* tetragonal manganese thiochromite in No. 141, neutral Cr_Mn, simulation box of 28 atoms: SCAN largest spin moment on one atom 4.143 μB
* orthorhombic InAl₂As₂Sb in No. 44, Pb_Al (next to 4 As), 1-in-10 replacement: HSE03 largest spin moment on one atom 0.091 μB
* orthorhombic HfNbTi₂O₈ in No. 35: DFT (PBEsol) largest spin moment on one atom 0.218 μB
* tetragonal Co₃Cu₃Cd₂N₂ in No. 115, Mn_Cu (site 2 of 2), with 8.33% manganese: DFT (PBE) (remark: doubtful) largest spin moment on one atom 2.486 μB
* trigonal CrPtTe₂(112̄0) in No. 164, d_slab = 8.3 Å: DFT (PBEsol) largest spin moment on one atom 3.031 μB
* rhombohedral VAlO₃ in No. 148: vdW-DF2 largest spin moment on one atom 1.786 μB
* rhombohedral MgZnO₂ in No. 166, neutral Vac_Zn, simulation box of 52 atoms: DFT (r2SCAN) largest spin moment on one atom 0.108 μB
* trigonal Al₂NP in No. 156, neutral Vac_Al (4-fold site), simulation box of 36 atoms: mBJ largest spin moment on one atom 0.122 μB
* CrBr3 in R-3, sheet, 2 layers: DFT-LDA largest spin moment on one atom 2.748 μB
* trigonal NiAs₂O₆ in No. 162: DFT (PBE) largest spin moment on one atom 1.635 μB [expt.: ordered moment = 2.11 μB (for Ni)]
* cubic CsKMnH₆(110) in No. 216, d_slab = 9.0 Å: DFT (PBEsol) largest spin moment on one atom 2.996 μB
* defect chalcopyrite cadmium gallium selenide, neutral Vac_Ga (site 1 of 2), simulation box of 35 atoms: BLYP largest spin moment on one atom 0.277 μB